DFT results

fluorite-type Al2Au
functional: GGA-PBEsol
average volume per atom: 18 A^3/atom
lab value: volume = 18.00 Å³/atom (diffraction)

cubic BaCl2 [Fm-3m, #225], at 6 GPa
functional: PET-MAD-S 1.6 (machine-learned potential)
average volume per atom: 29 A^3/atom
lab value: BaCl2 (Fm-3m) at ambient pressure: volume = 32.95 Å³/atom (diffraction)

PdTe2 [P-3m1]
functional: GGA-PBEsol
average volume per atom: 24 A^3/atom
lab value: volume = 23.90 Å³/atom (113 K, diffraction)

Al [Fm-3m], -1% uniaxial strain along [110]
functional: GGA-PBEsol
average volume per atom: 16 A^3/atom
lab value: unstrained Al (Fm-3m): volume = 16.60 Å³/atom (diffraction)

LiAg3Cl4 [Pm-3m]
functional: r2SCAN+D3(BJ)
average volume per atom: 20 A^3/atom

Ni3SnIn2 [P-6m2]
functional: r²SCAN
average volume per atom: 17 A^3/atom

rock-salt InP
functional: r²SCAN
average volume per atom: 21 A^3/atom
lab value: InP (F-43m): volume = 25.27 Å³/atom (diffraction)

2H-AlP
functional: PET-OMAD-S (machine-learned potential)
average volume per atom: 20 A^3/atom